Calculated properties

Ti3Ir2NiAl3 intermetallic (P-62m), Ga_{Al} defect, substitution level 1/9 by PBEsol -> substitution energy 0.1 eV
AuBiAs (gold bismuth arsenide) (P2_13), (001) facet, 9.8 Å slab by r²SCAN+rVV10 -> work function 4.3 eV
Rh2Al5 intermetallic (P6_3/mmc), Zn_{Rh} defect (12-fold site), substitution level 1/8 by PET-OMat-S (machine-learned potential) -> substitution energy 2.9 eV
K3ScH2F4 (C2/m) by r2SCAN -> computed band gap 4.3 eV
HfTi3Ge2Si6 (C2), Al_{Ge} defect (10-fold site), substitution level 1/6 by PBEsol -> density of states within about 0.4 eV of the Fermi level 0.375 states/eV per atom
Sc2Se (scandium selenide) (P6_3/mmc), S_{Se} defect, substitution level 1/8 by r2SCAN -> lattice constant a 3.583 Å, lattice constant c 12.23 Å, mean distance from the doped site to its 6 nearest neighbours 2.653 Å, change in volume per atom -0.957 %
SiSbSe3 (R-3) by rev-vdW-DF2 -> elastic constant C44 9.97 GPa, Poisson's ratio (Hill average) 0.278, hole mass (harmonic mean over directions) 0.328 m_e
In2Al2N3Sb (Pm), neutral V_{In} defect (site 2 of 4), supercell of 32 atoms by r2SCAN -> mean outward shift of the defect site's first shell of neighbours 0.271 Å
ZrGeO4 (P2_1/c), (010) facet, 7.0 Å slab by LDA (remark: doubtful: it includes the strain energy of another functional's geometry) -> surface energy 1.5 J/m2
Cu3Au-type Pt3In, Bi_{Pt} defect, 16.7% Bi doping by rVV10 -> density of states within about 0.4 eV of the Fermi level 0.487 states/eV per atom
YAu2Ga2 intermetallic (Cmme), Cd_{Ga} defect (4-fold site), substitution level 1/12 by r2SCAN -> substitution energy 0.5 eV
Ti5NbIr6 intermetallic (Immm), (010) facet, 10.5 Å slab by HISS (remark: doubtful: it includes the strain energy of another functional's geometry) -> surface energy 3.3 J/m2
ThCd2 intermetallic (P6/mmm), (11-20) facet, 12.5 Å slab by PBEsol -> work function 4.0 eV
Zr8C5N3 (R-3m), B_{C} defect (site 2 of 3), substitution level 1/10 by PBEsol -> substitution energy 0.9 eV
InAl3As2Sb2 (P-4m2), neutral V_{As} defect, 32 atoms per supercell, pure elements as reference by r2SCAN -> formation energy 3.5 eV
BaWN3 (barium tungsten nitride) (C2/m), (010) facet, 3.9 Å slab by r2SCAN -> electron affinity 1.9 eV
ScTaO4 (scandium tantalum oxide) (P2_1), N_{O} defect (site 4 of 4), 12.5% N doping by rSCAN -> net spin moment of the cell 1 μB, largest spin moment on one atom 0.623 μB
TaW2CN2 (P3m1), neutral V_{N} defect (next to 3 Ta and 3 W), 24 atoms per supercell, pure elements as reference by PET-MAD-S 1.6 (machine-learned potential) -> formation energy 2.1 eV
gamma-Si3N4 (Fd-3m), Rh substituting for Si (4-fold site), 4.17% Rh by DD-RSH-CAM (remark: doubtful) -> computed widest gap near the Fermi level 1.961 eV, computed gap between filled and empty levels 1.961 eV; vs experimental value: undoped Si3N4 (Fd-3m): band gap = 5.05 eV
ordered HgS0.5Te0.5 (I-42d), neutral V_{Te} defect, 32 atoms per supercell, pure elements as reference by r2SCAN -> formation energy 1.2 eV
NiCu2Al intermetallic (R3m) by LDA -> density of states within about 0.2 eV of the Fermi level 0.437 states/eV per atom, mean Fermi velocity 5.504 10⁵ m/s
Pb4SnS2Se3 (R3m) by HSE06 -> computed widest gap near the Fermi level 0.555 eV, computed gap between filled and empty levels 0.555 eV
Au2Al, (110) film, about 10 Å thick, with Hg for the outermost Au by HSE12s -> work function 4.5 eV
LiNbOsSn intermetallic (F-43m) by PBEsol+DMFT -> largest lasting moment of a d shell in the paramagnet 0.000 μB, largest instantaneous moment of a d shell 1.694 μB